{"formula": "H3IO2", "sg": "Cm, no. 8", "xc": "r2SCAN+D4", "calculated band gap [eV]": 1.81}
{"formula": "Na2Co(SeO4)2·2H2O", "sg": "P-1, no. 2", "xc": "r2SCAN+U", "net moment [μB per atom]": 0.00}
{"formula": "Na7Fe2O2F9", "sg": "C2/m, no. 12", "xc": "r2SCAN+U", "net moment [μB per atom]": 0.00}
{"formula": "MgHfO3 (magnesium hafnate)", "sg": "R3c, no. 161", "xc": "GGA-PBE", "volume [Å³ per atom]": 11.7}
{"formula": "YPtSb", "sg": "F-43m", "expt.": "band gap = 0.16 eV (high-temperature resistivity)", "xc": "HSE", "calculated least direct gap [eV]": 0.87, "density [g/cm³]": 9.53, "energy above competing phases [meV/atom]": -208}
{"formula": "Hf4Ni3Au intermetallic", "sg": "Amm2, no. 38", "case": "temperature: 1600", "xc": "PET-MAD", "mean linear thermal expansion from 300 K to 1600 K in dynamics under a universal potential [10⁻⁶/K]": 10.1, "largest less least expansion among the cell's axes, from 300 K to 1600 K, in dynamics under a universal potential [10⁻⁶/K]": 7.2}
{"formula": "Pb2Mg(BO3)2", "sg": "R-3m", "xc": "r2SCAN+rVV10", "density [g/cm³]": 7.31, "energy above competing phases [meV/atom]": 25, "cohesive energy [eV/atom]": 5.68}
{"formula": "CsLiSiP2", "sg": "I-4m2, no. 119", "xc": "HSE", "calculated least direct gap [eV]": 1.32}